First-principles data

PBEsol predicts that Ga6N5P in Cm (ε_biax = +3% in the (001) plane) has a longest distance from N to its first shell of neighbours of 2.064 Å and a strain normal to the (001) plane of -2.234 %.
HSEsol gives Au2P3 in C2/m (P = 6 GPa) a calculated band gap of 0.0 eV.
PBE predicts that Zn5S2Se3 in I-4m2 (+1.5% biaxial strain parallel to (100), zero out-of-plane strain) has a mean distance to the nearest neighbour of 2.439 Å, a shortest distance from S to its first shell of neighbours of 2.402 Å and a longest distance from S to its first shell of neighbours of 2.414 Å.
CHGNet 0.3.0+D3(BJ) (machine-learned potential) predicts that BiSbTe3 in R3m (-1.5% biaxial strain in the (0001) plane) has an energy relative to the unstrained cell of 0.777 meV/atom and a mean in-plane stress, positive in tension of -0.243 GPa.
PET-OMat-S (machine-learned potential) predicts that Fe2BiTiO6 in R3 (remark: not the ground state; without LO-TO splitting) has a top optical phonon of 610 cm⁻¹.
LDA gives ZnMg3O4 in Cmmm (ε_biax = -3% in the (001) plane) a calculated band gap of 3.6 eV.
PBEsol predicts that ZrWAlC in P-3m1 (P3m1 order with 0% unlike pairs) has a density of states within about 0.4 eV of the Fermi level of 0.376 states/eV per atom and an energy relative to the P-6m2 order of 39.92 meV/atom.
HSE06@PBE predicts that rhombohedral WS2 (P = 1.5 GPa) has a calculated smallest direct gap of 2.502 eV. Experiment gives WS2 (3R, R3m) at ambient pressure a smallest direct gap of 2.06 eV (77 K, A exciton transition energy, exciton binding not added).
SCAN gives Cd3B2Sn3C2 in P-6m2 (remark: doubtful) a density of states within about 0.2 eV of the Fermi level of 0.219 states/eV per atom.
r2SCAN+rVV10 gives PdCo3Si4 in R3 a volume of 11 Å³ per atom.
PBEsol gives TiZrPb2O6 in Pmm2 a mean electronic relative permittivity of 6.537 and a long-wavelength refractive index (mean over directions) of 2.557. As measured, PbZr0.5Ti0.5O3 (alloy, P4mm) has a refractive index of 2.54 (film, ellipsometry at 633 nm). As measured, PbZr0.5Ti0.5O3 (perovskite, P4mm) has an electronic permittivity of 5.64 (film, spectroscopic ellipsometry).
PBE gives sphalerite ZnTe (P = 2 GPa) a lattice constant a of 6.095 Å, a density of 5.660 g/cm³, a mean distance to the nearest neighbour of 2.639 Å, a shortest distance from Zn to its first shell of neighbours of 2.639 Å, a longest distance from Zn to its first shell of neighbours of 2.639 Å and a change in volume of -4.072 %. As measured, ZnTe (F-43m) at ambient pressure has a = 6.104 Å (300 K) and a density of 5.54 g/cm³ (286 K).
LDA predicts that cubic TiBaO3 (ε_biax = -2% in the (111) plane) has a calculated band gap of 1.7 eV. Measurements on unstrained TiBaO3 (Pm-3m) find a band gap of 3.41 eV (thermal gap from high-temperature equilibrium conductivity (above 600 C), conductivity minimum vs PO2).
PBE predicts that HfLi2O3 in C2/c has a density of 6.553 g/cm³, a mean distance to the nearest neighbour of 2.066 Å, a lattice constant a of 5.439 Å, a lattice constant b of 8.996 Å, a lattice constant c of 5.409 Å and a β of the conventional cell of 113.0 °. In experiments on HfLi2O3 (Cc), the density is 6.54 g/cm³ (directly measured, not X-ray density).
PBE gives Co2RhIr in P3m1 a mean Fermi velocity of 3.515 10⁵ m/s, a spin polarisation near the Fermi level of 3.36 % and a largest spin moment on one atom of 1.733 μB.
PBEsol predicts that Mn2SeTe in P2/m (uniaxially strained by -1.5% along [001]) has a calculated band gap of 0.2 eV. As measured, Mn2SeTe (alloy, P63mc) has a band gap of 2.7 eV (film, UV-visible optical transmission).
PBE gives TiO2 in P63/mmc a volume of 25 Å³ per atom. Experimentally, TiO2 (P42/mnm) has a volume of 10.41 Å³/atom (diffraction).
GFN1-xTB (tight binding) predicts that GeSi2 in Cm has a volume of 23 Å³ per atom.
PBEsol gives SiP2O7 in P63/m (ε_biax = +2% in the (0001) plane) a calculated smallest direct gap of 5.828 eV.
PBEsol gives Al3Ga2InAs6 in Cm (ε_biax = -1% in the (001) plane) an energy relative to the unstrained cell of 2.334 meV/atom and a mean in-plane stress, positive in tension of -1.549 GPa.
rigid-ion Morse (force field) gives TiSiO4 in P2 (uniaxially strained by +0.8% along [010]) a volume of 16 Å³ per atom.
LDA predicts that CaCu5-type Cu5Y in P6/mmm (ε_biax = -1% in the (0001) plane) has a volume of 14 Å³ per atom. When unstrained Cu5Y (P6/mmm) is measured, the volume is 14.81 Å³/atom (diffraction).
r2SCAN+rVV10 gives Se in P3121 (ε_biax = +3% in the (0001) plane) a calculated smallest direct gap of 1.502 eV. Experimentally, unstrained Se (P3221) has a smallest direct gap of 1.95 eV (at an unstated temperature).
optB88-vdW gives SnZnO2 in Imma an energy of formation of -1.4 eV per atom.
WC gives HfSiO4 in P-3m1 a volume of 23 Å³ per atom. When HfSiO4 (I41/amd) is measured, the volume is 10.73 Å³/atom (diffraction).
PBEsol predicts that a sheet of LuCl3 has a height between the outermost atoms of 2.917 Å and a lattice constant a of 6.636 Å.
PBEsol predicts that theta-Ga2Cu in P4/mmm has a density of states within about 0.2 eV of the Fermi level of 0.332 states/eV per atom and a mean Fermi velocity of 10.81 10⁵ m/s.
r2SCAN predicts that TaNbN2 in Pmm2 has a density of 11.56 g/cm³ and a mean distance to the nearest neighbour of 2.220 Å.
PBE gives TiSnBa2O6 in Fm-3m (+2% biaxial strain parallel to (001), zero out-of-plane strain) (remark: without LO-TO splitting) a top optical phonon of 672 cm⁻¹.
PBEsol gives ZnSnS2 in P4/mmm a volume of 20 Å³ per atom.
PBEsol predicts that Al2Au in I4/mcm (+1.5% biaxial strain in the (110) plane) has a calculated band gap of 0.0 eV. As measured, unstrained Al2Au (Fm-3m) has a band gap of 0 eV (a metal, no gap).
AM05 gives cubic TiSrO3 in Pm-3m (ε_biax = -4.5% in the (111) plane) a calculated smallest direct gap of 1.898 eV. Measurements on unstrained TiSrO3 (cubic perovskite, Pm-3m) find a smallest direct gap of 3.75 eV (Γ-Γ).